DFT results

Calculations on Mn incorporated on the Cr sublattice (Mn_{Cr}) in copper aluminum chromium sulfide CuAlCr4S8 in I-4m2, no. 119 (substituted fraction x = 1/8) with hybrid DFT (HSE06) yield a calculated widest gap near the Fermi level of 0.418 eV, a calculated gap between filled and empty levels of 0.418 eV, a net spin moment of the cell of 25 μB and a largest spin moment on one atom of 3.755 μB.
With DFT-PBEsol, we obtain for a (001) slab of barium copper oxide Ba2CuO3 in Immm, no. 71 (19.5 Å thick film) a surface energy of 0.47 J/m2.
With PBE+D3(BJ), we obtain for W3S5Se in Cm a volume of 17.8 Å³/atom.
Calculations on the indium gallium nitride InGa2N3 in Cmc2_1, no. 36 with PBE+D3 (remark: doubtful: it includes the strain energy of another functional's geometry) yield a formation energy of -0.29 eV/atom.
With WC, we obtain for a neutral missing Hf atom (v_{Hf}) in hafnium tantalum zirconium silicide HfTa2ZrSi4 in Pmm2, no. 25 (periodic cell with 32 atoms) a density of states within about 0.4 eV of the Fermi level of 0.560 states/eV per atom.
With rev-vdW-DF2, we obtain for Br2NbS2 in P-1, no. 2 a volume of 24.2 Å³/atom.
Calculations on a (100)-oriented slab of AsGa2InP2 (ca. 8 Å thick, in the ordered crystal's own setting, outermost As sites occupied by N) with HSE06@PBE yield a calculated smallest direct gap of 1.629 eV.
With PET-OMat-S (machine-learned potential), we obtain for MnSb2Si in P3m1, no. 156 a shear modulus (Hill average) of 6.65 GPa, a Young's modulus (Hill average) of 18.77 GPa, an elastic constant C11 of 36.41 GPa, an elastic constant C12 of 23.33 GPa, an elastic constant C13 of 40.32 GPa and an elastic constant C33 of 100.5 GPa.
In experiments on In2O5P (P-1), a = 5.22, b = 6.322, c = 6.789 Å (crystal structure determination, on the paper's own axes). With DFT (r2SCAN), we obtain for In2O5P in P-1, no. 2 a lattice constant a of 5.263 Å, a lattice constant b of 6.374 Å, a lattice constant c of 6.832 Å, a density of 5.629 g/cm³, a mean distance to the nearest neighbour of 1.765 Å and a mean distance from In to its 5 nearest neighbours of 2.246 Å.
With DFT-PBEsol, we obtain for Sc substituting for Ba in Ba2ZrSnO6 in P4/mmm (1 in 6) a substitution energy of 1.77 eV.
Calculations on B substituting for C in ZrNbCN in P4/mmm (under +3.6% of biaxial strain in the (001) plane (on the ordered crystal's own axes), 1 in 8) with SevenNet-0 (machine-learned potential) yield a substitution energy of -0.23 eV.
With DFT-PBE, we obtain for BiNa6O8Sb in P2, no. 3 a mean distance from Bi to its 6 nearest neighbours of 2.174 Å and a mean distance from Sb to its 6 nearest neighbours of 2.058 Å.
With WC, we obtain for neutral H at an interstitial site (H_{i}) in delta-NTi (periodic cell with 32 atoms) a density of states within about 0.4 eV of the Fermi level of 0.392 states/eV per atom.
Calculations on Hg2SSe in P63mc with Stillinger-Weber (force field) yield a shear modulus (Hill average) of 21.30 GPa, a Young's modulus (Hill average) of 57.09 GPa, an elastic constant C11 of 89.76 GPa, an elastic constant C12 of 46.87 GPa, an elastic constant C13 of 42.13 GPa and an elastic constant C33 of 93.58 GPa.
With DFT-PBEsol, we obtain for a (0001) slab of platinum silicide Pt2Si3 in P6_3/mmc, no. 194 (6.0 Å thick film) a surface energy of 1.38 J/m2.
Calculations on a (010) slab of cadmium manganese zinc telluride CdMnZnTe3 in Imm2, no. 44 (8.8 Å thick film) with DFT-PBEsol yield an ionization potential of 4.73 eV.
Calculations on a (100) slab of MnP-type NiSi (5.1 Å thick film) with DFT-PBEsol (remark: doubtful) yield a density of states within about 0.2 eV of the Fermi level of 0.731 states/eV per atom.
With DFT (r2SCAN), we obtain for a (100) slab of HfTi2 intermetallic in C2/m, no. 12 (7.3 Å thick film) a work function of 4.63 eV.
With DFT-PBEsol, we obtain for a (11-20) slab of calcium cadmium fluoride CaCdF4 in R-3m, no. 166 (3.8 Å thick film) an ionization potential of 7.46 eV.
With DFT-PBEsol, we obtain for Tl3Zn intermetallic in Imm2, no. 44 a density of states within about 0.4 eV of the Fermi level of 0.441 states/eV per atom, a Drude plasma energy (mean over directions) of 6.919 eV and a resistivity times mean free path, ρλ (mean over directions) of 11.29 10⁻¹⁶ Ω m².
Calculations on In2SSe in R3m, no. 160 with PBE+D3(BJ) yield a volume of 27.8 Å³/atom.
Calculations on the indium aluminum nitride InAlN2 in P3m1, no. 156 with r²SCAN+D3(BJ) yield a static dielectric constant of 10.0.
Calculations on a (100) slab of BrClTi in P4/nmm, no. 129 (4.6 Å thick film) with hybrid DFT (HSE06) yield a magnetic moment of 0.67 μB/atom.
With rev-vdW-DF2, we obtain for MgAg2Al intermetallic in Fm-3m, no. 225 a density of states within about 0.2 eV of the Fermi level of 0.211 states/eV per atom and a mean Fermi velocity of 13.26 10⁵ m/s.
With DFT-PBEsol, we obtain for the (010) surface of Se2SiO6 in P21/c (6.5 Å film) an ionization potential of 7.01 eV.
Calculations on the barium strontium chloride Ba2SrCl6 in P-62m, no. 189 with DFT-PBEsol yield a static dielectric constant of 10.1.
Calculations on BrIO6Rb2 in R3m, no. 160 with SevenNet-l3i5 (machine-learned potential) yield a formation energy of -0.82 eV/atom.
With PBE+D3(BJ), we obtain for I substituting for Br in ZrBr3 in P63/mcm (16.7% I) (remark: doubtful) a density of states within about 0.4 eV of the Fermi level of 0.329 states/eV per atom.
With DFT-PBEsol, we obtain for a (010) slab of Fe4Ni intermetallic in Fmmm, no. 69 (5.9 Å thick film) a work function of 4.97 eV.
Experiment gives the (110) surface of Fe (Im-3m) a work function of 5.12 eV ((110) face). With DFT-PBEsol, we obtain for a (110) slab of alpha-Fe (9.8 Å thick film) a work function of 4.96 eV.
Calculations on InSn intermetallic in I-4m2, no. 119 with DFT (r2SCAN) yield a density of states within about 0.4 eV of the Fermi level of 0.537 states/eV per atom.
With vdW-DF-cx, we obtain for a neutral P-on-Nb antisite defect (P_{Nb}) in tantalum niobium phosphide TaNb2P3 in P-6m2, no. 187 (periodic cell with 24 atoms) a density of states within about 0.4 eV of the Fermi level of 0.374 states/eV per atom.